- gallium aluminum nitride (Ga2AlN3) (No. 44), Sn_Ga defect, 10% Sn: DFT (LDA) theoretical largest energy gap near the Fermi level 2.095 eV, theoretical electronic gap between occupied and empty levels 0.000 eV; vs measured: Ga2AlN3 (alloy, P63mc): band gap = 4.09 eV (film, photoluminescence peak)
- ordered W0.5Mo0.5B2 (No. 160), neutral W_Mo defect, 24-atom cell: DFT-PBE DOS within ~0.4 eV of E_F 0.274 states/eV per atom